DFT results

HSE06@PBE gives AlSb ((001) biaxial strain, ε_∥ = -3.6%, ε_⊥ = 0) a calculated band gap of 1.56 eV. When unstrained AlSb (zincblende, F-43m) is measured, the band gap is 1.6 eV (0 K).
PET-OMAD-S (machine-learned potential) gives Hf₂TiC₃ (P3̄m1) a shear modulus (VRH average) of 167.5 GPa, a VRH-averaged elastic modulus E of 404.3 GPa, a C11 of 449.1 GPa, a C12 of 118.5 GPa, a C13 of 126.8 GPa and a C33 of 424.2 GPa.
GGA-PBEsol gives TiPt₃Al₈ (C222) a V/N of 16.5 Å^3/atom.
rev-vdW-DF2 predicts that In3GaAl2N6 (P3m1) (+1.5% uniaxial strain along [1-100]) has a calculated band gap of 0.34 eV.
GGA-PBE predicts that Ta₅NbV₂C₈ (P2/m) (+1.5% [100] uniaxial strain) has a V/N of 10.8 Å^3/atom.
GW (G0W0@LDA) gives CdZn₂Se₃ (P3m1) a calculated E_g^dir of 1.544 eV.
GGA-PBE gives Sn₄S₇Se (R3m) (+1% [0001] uniaxial strain) a calculated band gap of 1.02 eV.
vdW-DF-cx gives gamma-InSe (R3m) a shear modulus (VRH average) of 14.62 GPa, a VRH-averaged elastic modulus E of 37.32 GPa, a C11 of 62.68 GPa, a C12 of 20.40 GPa and a C13 of 15.14 GPa.
GGA-PBE gives HfNb₂N₃ (P3̄m1) a formation energy per atom of -1.26 eV per atom.
GGA-PBEsol predicts that MgNb2O6 (P42/mnm) (-0.5% biaxial strain in the (001) plane) has a V/N of 11.3 Å^3/atom. When unstrained MgNb2O6 (Pbcn) is measured, the volume is 11.31 Å³/atom (diffraction).
rev-vdW-DF2 predicts that HfZr (Pm3̄m) (pressurized to 3 GPa) has a near-Fermi-level density of states (DOS, window half-width ≈ 0.2 eV) of 1.666 states/eV per atom, a mean Fermi velocity ⟨v_F⟩ of 4.105 10⁵ m/s and a ΔH relative to P6̄m2 of 115.2 meV atom⁻¹.
PET-OMAD-S (machine-learned potential) gives Na6PBi (P-6m2) (+1.5% biaxial strain in the (0001) plane) a strain energy of 2.055 meV atom⁻¹ and a ⟨σ_∥⟩ (tension positive) of 0.782 GPa.
GGA-PBEsol gives HfNb₃O₈ (Cmmm) a near-Fermi-level density of states (DOS, window half-width ≈ 0.4 eV) of 0.545 states/eV per atom.
DFT-LDA gives Al₂AsSb (P4̄m2) (-2% [100] uniaxial strain) a calculated band gap of 0.68 eV.
MACE-MPA-0 (machine-learned potential) predicts that NdLaCo₁₀ (Pmmm) ((100) plane strained biaxially by -1%) has a strain energy of 1.503 meV atom⁻¹ and a ⟨σ_∥⟩ (tension positive) of -1.702 GPa.
PET-OMat-S (machine-learned potential) predicts that PdNi₃Si₄ (Pm) has a formation energy per atom of -0.47 eV per atom.
GGA-PBEsol predicts that In₃GaN₂As₂ (Pmm2) has a formation energy per atom of 0.04 eV per atom.
GGA-PBEsol gives Ti₂CN (P3m1) (remark: doubtful: it includes the strain energy of another functional's geometry) a ΔE vs. P3̄m1 order of -10.81 meV atom⁻¹.
MACE-MPA-0 (machine-learned potential) predicts that Ga₆PAs₃Sb₂ (P3m1) has a formation energy per atom of -0.04 eV per atom.
DFT-LDA gives CuAlO₂ (R3m) a V/N of 10.6 Å^3/atom. Experiment gives CuAlO2 (R-3m) a volume of 10.04 Å³/atom (diffraction).
GGA-PBEsol gives NbV₃C₂N₂ (Pmm2) a near-Fermi-level density of states (DOS, window half-width ≈ 0.2 eV) of 0.724 states/eV per atom.
r2SCAN meta-GGA predicts that rock-salt ZrC (Fm3̄m) (+4.5% [001] uniaxial strain) has a calculated band gap of 0.00 eV.
rSCAN predicts that IrV₃O₆ (R3m) (remark: doubtful: it includes the strain energy of another functional's geometry) has a formation energy per atom of -1.65 eV per atom.
GGA-PBE predicts that Pd4GeSi3 (P21/m) has a V/N of 15.6 Å^3/atom.